Simulation summary

In experiments on NbTe2 (monoclinic distorted 1T, C2/m) at ambient pressure, the highest zone-centre phonon is 254.1 cm⁻¹ (Raman spectroscopy).
Task: estimate the BEEF-vdW result for 1T-NbTe₂ (at 0.5 GPa) (remark: without LO-TO splitting).
Answer: ω_max(Γ) 255 1/cm

Task: estimate the HSE result for MgCoGe (P4/nmm).
Answer: N(E) within ~0.2 eV of E_F 0.300 states/eV per atom